gamma-indium monoselenide was studied in GGA-PBE (remark: doubtful: it includes the strain energy of another functional's geometry), where its heat of formation equals -0.5 eV per atom. As measured, it has a formation enthalpy of -118 kJ/mol (rhombohedral, 298 K).

NbSiC2 in Pm was studied in GGA-PBEsol, where its heat of formation equals 0.1 eV per atom.

Within GGA-PBE, Ge1 O2 Si1 Zn6 in Imm2 is found to have a heat of formation of -0.2 eV per atom.

Within DFT-LDA, F1 N1 Ni2 in P$\bar{4}$m2 is found to have a heat of formation of -0.6 eV per atom.

Within PBE+D3(BJ), rutile germanium oxide (relaxed from the rutile structure) is found to have a heat of formation of -1.7 eV per atom. Experiment gives it a formation enthalpy of -580.1 kJ/mol, or -2.004 eV/atom (298.15 K).

Within GGA-PBEsol, Ga1 Lu5 N8 Y2 in P4/mmm is found to have a heat of formation of -1.6 eV per atom.

Re1 S6 Se2 Sn3 in P3m1 was studied in PBE+D3(BJ), where its heat of formation equals -0.2 eV per atom.

As1 In3 N1 P1 in P3m1 was studied in SevenNet-l3i5 (machine-learned potential), where its heat of formation equals 0.0 eV per atom.

S2 Se2 Sn1 Zr1 in Pm was studied in MACE-MPA-0 (machine-learned potential) (remark: doubtful: it includes the strain energy of another functional's geometry), where its heat of formation equals -0.8 eV per atom.

TaW6 in I4/mmm was studied in r2SCAN meta-GGA (remark: doubtful: it includes the strain energy of another functional's geometry), where its heat of formation equals 0.0 eV per atom.

Within DFT-LDA, Cd1 Cl1 Pb1 Sb1 in P3m1 (remark: doubtful: it includes the strain energy of another functional's geometry) is found to have a heat of formation of -0.1 eV per atom.

Within GGA-PBE, Pb2TiSnO6 in P4/mmm is found to have a heat of formation of -1.8 eV per atom.

MgNbO3 in Pm-3m was studied in DFT-LDA, where its heat of formation equals -2.4 eV per atom.

Ge2 Mn1 Mo1 in P2$_1$ was studied in MACE-MPA-0 (machine-learned potential), where its heat of formation equals -0.2 eV per atom.

Within SevenNet-0 (machine-learned potential), LaAs (lanthanum arsenide) in F$\bar{4}$3m is found to have a heat of formation of -1.1 eV per atom. Measurements on LaAs (NaCl structure, Fm-3m) find a formation enthalpy of -73 kcal/mol.

Mn1 O6 Sr2 Zr1 in P4/mmm was studied in GGA-PBEsol (remark: not the ground state; doubtful: it includes the strain energy of another functional's geometry), where its heat of formation equals -2.9 eV per atom.

Ni1 Pd1 Pt2 Si2 in R$\bar{3}$m was studied in DFT-LDA, where its heat of formation equals -0.4 eV per atom.

Within GGA-PBE, Ga2AlB3N6 in P3m1 is found to have a heat of formation of -0.6 eV per atom.

Within RPBE, PtCuAl2 in P4/mmm (remark: doubtful: it includes the strain energy of another functional's geometry) is found to have a heat of formation of -0.5 eV per atom.

Within r2SCAN meta-GGA, As2 Ga3 P1 in P3m1 is found to have a heat of formation of -0.5 eV per atom.

Within PBE+D3(BJ), Mg6O4SeS in P-3m1 is found to have a heat of formation of -2.0 eV per atom.

Within GGA-PBEsol, Se5 V2 in I4/mmm is found to have a heat of formation of -0.2 eV per atom.

Hg1 Mg1 S2 in Cm was studied in PET-OMAD-S (machine-learned potential), where its heat of formation equals -0.8 eV per atom.

Au1 Ni3 in R$\bar{3}$m was studied in PET-OMat-S (machine-learned potential), where its heat of formation equals 0.2 eV per atom.